Computed values

1. Pb2CoPO6 (No. 225): PBEsol+DMFT calculated band gap 3.50 eV
2. Cd5Se4Te (Immm): DFT-PBEsol volume 23.4 Å3/atom
3. Pd7Ni2Sn2Sb (P-3m1): DFT-PBEsol volume 15.2 Å3/atom
4. BaLaFeTaO6 (No. 82), uniaxial strain ε = -1.6% along [100]: DFT-PBEsol lattice constant c 8.195 angstrom, mass density 7.878 g/cm3, average nearest-neighbour interatomic distance 2.116 angstrom, min. O–1NN distance 1.988 angstrom, first-shell O bond distance (max.) 2.102 angstrom, mean transverse strain ε_trans 0.504 %
5. S (sulfur) (No. 139), at a pressure of 2 GPa: HSE06+D3(BJ) volume 19.8 Å3/atom; vs experiment: S (Fddd) at ambient pressure: volume 25.78 Å³/atom (diffraction)
6. SrCuMnGe2 (No. 119): HSEsol (remark: without LO-TO splitting) ω_max(Γ) 235 1/cm
7. Rb2LiGaF6 (No. 225), in the unit cell of K2LiGaF6: DFT-PBEsol isotropic shear modulus μ (Hill approximation) 32.11 GPa, E_VRH 83.68 GPa, C11 95.27 GPa, C12 58.48 GPa, C44 46.63 GPa
8. icosahedral boron arsenide (B6As), shear strain of +2.25% between the [0001] and [11-20] directions: PET-MAD-S 1.6 (machine-learned potential) strain energy 2.197 meV per atom, stress in shear 3.392 GPa
9. V4ZnSnC2 (P-6m2): PET-OMat-S (machine-learned potential) volume 12.8 Å3/atom
10. BaCu2Si (No. 59): TM (remark: doubtful: it includes the strain energy of another functional's geometry) formation energy from the elements -0.25 eV per atom
11. Ir2CuAl4 (No. 166): DFT-PBEsol volume 14.6 Å3/atom
12. Ba2HfTaO6 (No. 123), -1% (110) biaxial strain: DFT-r2SCAN volume 13.9 Å3/atom
13. In4Ga2Te3Se3 (No. 156), at a pressure of 8 GPa: HSE06+D3 ΔV/V -17.71 %
14. AuCd-type NbPt, shear strain of +1.2% between the [010] and [001] directions: DFT-r2SCAN average nearest-neighbour interatomic distance 2.789 angstrom, min. Pt–1NN distance 2.789 angstrom, first-shell Pt bond distance (max.) 2.919 angstrom
15. CsK2MnS4 (No. 121): DFT-HSE06 maximum local spin moment 2.495 μB
16. ordered AuTe0.5S0.5 (No. 36): DFT-PBEsol formation energy from the elements 0.07 eV per atom